DFT results

crystal; symmetry; system; functional; remark; result; observed
Sb4S3Te3; -; neutral Sb-on-S antisite (6-fold site) in a sheet, 20-atom cell, from the pure elements; PBE+D3(BJ); doubtful: it includes the strain energy of another functional's geometry; defect formation energy 1.54 eV; -
aluminium oxide (112̄0) surface; #160; film 7.5 angstroms in thickness; HSE06; -; calculated VBM–CBM gap 4.95 eV; bulk Al2O3 (phase not stated): band gap 9.2 eV
BiSbSe₂Te; #166; -; rVV10; doubtful: it includes the strain energy of another functional's geometry; enthalpy of formation -0.21 eV atom⁻¹; -
AlB2-type YB2; P6/mmm; neutral Y vacancy, 24-atom cell, Y-rich; PBEsol; doubtful: it includes the strain energy of another functional's geometry; defect formation energy 5.18 eV; -
alpha-trititanium pentaoxide (001) surface; -; film 9.9 angstroms in thickness; PBE; -; "D(E) averaged from about 0.2 eV below to about 0.2 eV above EF 0.465 states/eV per atom; spin polarization ratio near the Fermi energy 0.35 %; maximum local spin moment 0.191 μ_B"; -
nickel disilicide; #225; Si-site Bi (Bi_Si), 12.5% Bi substitution; PBE; -; "cell length a 5.660 Å; average bond length at the dopant site (4 nearest neighbors) 2.603 Å; relative change in volume per atom 12.00 %"; -
ordered Ba₀.₅Sr₀.₅Zr₀.₅Ti₀.₅O₃; #25; -; rigid-ion Morse (force field); doubtful; Debye temperature derived from elastic moduli 570.7 K; -
Sc₂CO; #166; neutral O vacancy (V_O), 28-atom simulation cell, with respect to the elemental phases; PBEsol; -; defect formation energy 6.51 eV; -
molybdenum (111) surface; #229; film 6.3 angstroms in thickness; SCAN; -; workfunction 3.99 eV; work function 4.3 eV (single crystal, (111) face, thermionic emission)
tantalum tin selenide TaSnSe₄; #164; Ta-site Nb (Nb_Ta), 16.7% Nb substitution; PBE+D3(BJ); -; "cell length a 3.587 Å; c-axis lattice parameter 24.40 Å; average bond length at the dopant site (6 nearest neighbors) 2.635 Å; relative change in volume per atom -0.221 %"; -
Pt2Mo-type VNi₂; -; -; PW91; -; "D(E) averaged from about 0.2 eV below to about 0.2 eV above EF 0.851 states/eV per atom; mean Fermi speed 3.521 10⁵ m/s"; -
tritantalum pentanitride; #63; -; PBEsol; -; "cell length a 3.884 Å; lattice parameter b 10.22 Å; c-axis lattice parameter 10.24 Å; ρ_calc 10.01 g/cm^3; ⟨dNN⟩ 1.996 Å; minimum nearest-neighbour distance 1.951 Å"; a = 3.886, b = 10.212, c = 10.262 Å (diffraction, on the paper's own axes), density 9.85 g/cm³
Zn₃SSe₂ (100) surface; #36; film 5.9 angstroms in thickness; PBE+D3(BJ); doubtful: it includes the strain energy of another functional's geometry; γ_surf 0.63 J/m2; -
CuInSSe (010) surface; #9; film 12.2 angstroms in thickness; PBE; -; electron affinity (EA) 4.53 eV; -
RuB2; Pmmn; (100) surface, 7.1 Å film; r²SCAN; -; D(E) averaged from about 0.2 eV below to about 0.2 eV above EF 0.289 states/eV per atom; -
GeSi₂N₄ (010) surface; #11; film 4.4 angstroms in thickness; MACE-MPA-0 (machine-learned potential); -; γ_surf 2.26 J/m2; -
magnesia (110) surface; #225; film 6.0 angstroms in thickness; r²SCAN; -; γ_surf 2.43 J/m2; MgO (Fm-3m): mean surface energy 1 J/m² (298 K)
strontium gold silicide SrAuSi₃; #107; (100) surface plane, film 4.5 angstroms in thickness; SevenNet-l3i5 (machine-learned potential); -; γ_surf 0.54 J/m2; -
indium gallium aluminum arsenide InGaAlAs₃; #44; -; PET-OMAD-S (machine-learned potential); -; enthalpy of formation -0.30 eV atom⁻¹; -
epsilon-indium(II) selenide; -; neutral Se vacancy (V_Se) (site 1 of 2), Se-rich environment, 32 atoms per supercell; PBE+D3(BJ); -; defect formation energy 2.33 eV; -
SiGe5N8; Cc; neutral Si-on-Ge antisite (site 1 of 5), 28-atom cell; PBEsol; -; "calculated maximum gap around the Fermi energy 2.713 eV; calculated E_gap (HOMO-LUMO) 2.713 eV"; -
intermetallic NiFe (100) surface; #129; film 7.5 angstroms in thickness; PBE; -; "⟨dNN⟩ 2.411 Å; slab thickness between the outermost nuclei 6.074 Å; minimum nearest-neighbour distance 2.373 Å"; -
K₃NaTeSeO₈; #156; -; PBEsol; -; enthalpy of formation -1.42 eV atom⁻¹; -
HfZr₂CN₂; #44; -; PBE; -; "cell length a 3.264 Å; lattice parameter b 4.608 Å; c-axis lattice parameter 9.810 Å"; -
tantalum niobium carbide Ta₂NbC₃; #12; (100) surface plane, film 6.7 angstroms in thickness; PBEsol; -; "⟨dNN⟩ 2.144 Å; slab thickness between the outermost nuclei 4.585 Å; minimum nearest-neighbour distance 2.073 Å"; -
Rb2Mg8YLuSb8; C2/m; -; SevenNet-l3i5 (machine-learned potential); -; atomic volume 30.2 Å^3/atom; -
delafossite InCuO₂; #166; -; PBEsol; -; "ρ_calc 6.381 g/cm^3; ⟨dNN⟩ 1.915 Å; avg. distance from In to its 6 NNs 2.185 Å"; -
AgHF2; R-3m; -; HSE06@PBE; -; calculated direct band gap 3.538 eV; -
PtSSe; #11; neutral S vacancy (V_S), 24 atoms per supercell; GFN1-xTB (tight binding); doubtful: it relaxed to a cell whose proportions differ from the given one's by over 8%; D(E) averaged from about 0.4 eV below to about 0.4 eV above EF 0.349 states/eV per atom; -
VSe2; P-3m1; sheet, 2 layers; vdW-DF; -; "D(E) averaged from about 0.2 eV below to about 0.2 eV above EF 0.555 states/eV per atom; spin polarization ratio near the Fermi energy -8.76 %; maximum local spin moment 0.592 μ_B"; -
WMoS3Se; Pm; -; vdW-DF-cx; doubtful: it includes the strain energy of another functional's geometry; enthalpy of formation -0.96 eV atom⁻¹; -
MnP-type platinum monogermanide (010) surface; #62; film 5.5 angstroms in thickness; revPBE; doubtful: it includes the strain energy of another functional's geometry; γ_surf 1.07 J/m2; -